Within WC+SOC, rhombohedral V2CS (space group R-3m) is found to have a density of states within about 0.4 eV of the Fermi level of 0.704 states/eV per atom.
HfTa2Ge2 (space group P4/mbm) was studied in DFT (r2SCAN), where its density of states within about 0.4 eV of the Fermi level equals 0.300 states/eV per atom.
A neutral Ir vacancy in Ru2IrSi3 (space group P4/mmm) (24-atom cell) was studied in LDA (VWN), where its density of states within about 0.4 eV of the Fermi level equals 0.274 states/eV per atom.
Within SOGGA, tetragonal barium yttrium oxide (Ba4YO5) (space group I4) is found to have a density of states within about 0.4 eV of the Fermi level of 0.231 states/eV per atom.
Within vdW-DF-C09, a Ta dopant on a Zr site (Ta_{Zr}) (8-fold site) in tetragonal Zr4MnRh3 intermetallic (space group P4/mmm) (1 in every 16 substituted) is found to have a density of states within about 0.4 eV of the Fermi level of 0.838 states/eV per atom.
Within DFT (PBEsol), a neutral V vacancy in BaAg2VS4 (space group I222) (32-atom cell) is found to have a density of states within about 0.4 eV of the Fermi level of 0.398 states/eV per atom, a net spin moment of the cell of 0.020 μB and a largest spin moment on one atom of 0.263 μB.
Within hybrid DFT (HSE06), a Ni dopant on a Pt site (Ni_{Pt}) (next to 4 Mo and 8 Pt) in orthorhombic MoPt3 intermetallic (space group Pmmm) (4.17% Ni doping) (remark: doubtful: the cell isn't fully relaxed) is found to have a density of states within about 0.4 eV of the Fermi level of 0.554 states/eV per atom.
A neutral Ag-on-Cu antisite (12-fold site) in AgCu5P (space group P4/mmm) (28-atom cell) was studied in hybrid DFT (HSE06), where its density of states within about 0.4 eV of the Fermi level equals 0.238 states/eV per atom.
Within rMS-RPBEl, an Al dopant on a Nb site (Al_{Nb}) in trigonal hafnium niobium telluride (HfNbTe4) (space group P-3m1) (1 in every 4 substituted) is found to have a density of states within about 0.4 eV of the Fermi level of 0.415 states/eV per atom.
Within OFR2, cubic strontium cadmium nickel oxide (SrCdNi6O8) (space group Pm-3) is found to have a density of states within about 0.4 eV of the Fermi level of 0.381 states/eV per atom and an energy of mixing from CdNi3O4 and SrNi3O4 in the Pm-3n structure of -7.494 meV/atom.
Within hybrid DFT (HSE06), a neutral Sc-on-Zr antisite defect (Sc_{Zr}) in hexagonal ScZrPd4Ga2 intermetallic (space group P-6m2) (32-atom supercell) is found to have a density of states within about 0.4 eV of the Fermi level of 0.478 states/eV per atom.
Within DFT (PBEsol), orthorhombic RuCo2Cu2Al5 intermetallic (space group Amm2) is found to have a density of states within about 0.4 eV of the Fermi level of 0.453 states/eV per atom, a spin polarisation near the Fermi level of -7.38 %, a shear modulus (Hill average) of 80.84 GPa, a Young's modulus (Hill average) of 209.5 GPa, a highest zone-centre vibration of the computed cell of 392.2 cm⁻¹ and a largest spin moment on one atom of 0.429 μB.
orthorhombic Ru5Ni3Ir3Co intermetallic (space group Imm2) was studied in vdW-DF2, where its density of states within about 0.4 eV of the Fermi level equals 1.335 states/eV per atom, its spin polarisation near the Fermi level equals -6.92 % and its largest spin moment on one atom equals 1.039 μB.
Within r²SCAN+SOC, a neutral Au-on-Pt antisite defect (Au_{Pt}) in hexagonal PtAu intermetallic (space group P6_3/mmc) (48-atom supercell) is found to have a density of states within about 0.4 eV of the Fermi level of 0.584 states/eV per atom.
Co2B (space group I4/mcm) was studied in DFT (r2SCAN), where its density of states within about 0.4 eV of the Fermi level equals 0.666 states/eV per atom, its spin polarisation near the Fermi level equals -58.31 % and its largest spin moment on one atom equals 1.388 μB. When it is measured, the ordered moment is 0.8 μB (tetragonal CuAl2-type, for Co).
Within DFT (PBEsol), a Fe dopant on a Cr site (Fe_{Cr}) (next to 3 Al and 9 Cr) in α-Cr5Al8 (space group R3m) (1 in every 10 substituted) is found to have a density of states within about 0.4 eV of the Fermi level of 0.779 states/eV per atom, a spin polarisation near the Fermi level of -2.40 %, a net spin moment of the cell of 3.981 μB and a largest spin moment on one atom of 0.921 μB.
A neutral missing Pd atom (v_{Pd}) (site 3 of 5) in tetragonal MgSc3Pd12 intermetallic (space group P4/mmm) (32-atom supercell) was studied in r²SCAN+D3(BJ), where its density of states within about 0.4 eV of the Fermi level equals 0.659 states/eV per atom.
Within optB86b-vdW, a neutral missing Au atom (v_{Au}) (next to 3 Au, 3 Ga, 3 In and 1 Sn) in monoclinic Au3InGaSn intermetallic (space group P2_1/m) (24-atom supercell) is found to have a density of states within about 0.4 eV of the Fermi level of 0.361 states/eV per atom.
Within DFT (PBEsol), a neutral Ni vacancy (next to 4 Ni and 8 Pt) in MnPt4Ni5 (space group P4/m) (30-atom cell) is found to have a density of states within about 0.4 eV of the Fermi level of 1.342 states/eV per atom, a spin polarisation near the Fermi level of -14.96 %, a net spin moment of the cell of 22.09 μB and a largest spin moment on one atom of 3.370 μB.
Within DFT-LDA, a neutral Ti-on-Al antisite (site 2 of 3) in TiRh4Al3 (space group P4/mmm) (32-atom cell) is found to have a density of states within about 0.4 eV of the Fermi level of 0.654 states/eV per atom.
Within rev-vdW-DF2, Mo3Ir (space group Pm-3n) is found to have a density of states within about 0.4 eV of the Fermi level of 1.101 states/eV per atom.
Within hybrid DFT (HSE06), a Br dopant on a C site (Br_{C}) in MAX-phase Ti2GaC (1 in every 8 substituted) is found to have a density of states within about 0.4 eV of the Fermi level of 0.326 states/eV per atom.
IrPt2Al3 (space group I4/mmm) was studied in hybrid DFT (HSE06), where its density of states within about 0.4 eV of the Fermi level equals 0.172 states/eV per atom.
Within rMS-RPBEl, Sc4AsS3 (space group Cmmm) is found to have a density of states within about 0.4 eV of the Fermi level of 0.464 states/eV per atom.
tetragonal Sc2CuAl intermetallic (space group P4/mmm) was studied in vdW-DF3-opt1, where its density of states within about 0.4 eV of the Fermi level equals 0.746 states/eV per atom.
A Si dopant on a Nb site (Si_{Nb}) in hexagonal niobium selenide (Nb3Se4) (space group P6_3/m) (1 in every 12 substituted) was studied in r²SCAN+D3(BJ), where its density of states within about 0.4 eV of the Fermi level equals 0.370 states/eV per atom.
A Ga dopant on an Ir site (Ga_{Ir}) in cubic VIr3 intermetallic (space group Pm-3m) (1 in every 24 substituted) was studied in HSE12s, where its density of states within about 0.4 eV of the Fermi level equals 0.377 states/eV per atom.
Within hybrid DFT (HSE06), a neutral Mo-on-As antisite defect (Mo_{As}) in hexagonal ordered MoAs0.5P0.5 (space group P-6m2) (36-atom supercell) is found to have a density of states within about 0.4 eV of the Fermi level of 0.343 states/eV per atom.
Within optB88-vdW, Cu3Au-type TiPt3 is found to have a density of states within about 0.4 eV of the Fermi level of 0.818 states/eV per atom.
Within r²SCAN+D3(BJ)-ATM, a neutral Au-on-Hf antisite defect (Au_{Hf}) in cubic hafnium gold nitride (Hf3AuN) (space group Pm-3m) (40-atom supercell) is found to have a density of states within about 0.4 eV of the Fermi level of 0.497 states/eV per atom.
Within HSEsol, a Cs dopant on a Ba site (Cs_{Ba}) in cubic Ba4SrB3N6 (space group Im-3m) (1 in every 8 substituted) is found to have a density of states within about 0.4 eV of the Fermi level of 0.343 states/eV per atom.
Within DFT (r2SCAN), rhombohedral scandium bismuth selenide (Sc2BiSe) (space group R3m) is found to have a density of states within about 0.4 eV of the Fermi level of 0.549 states/eV per atom.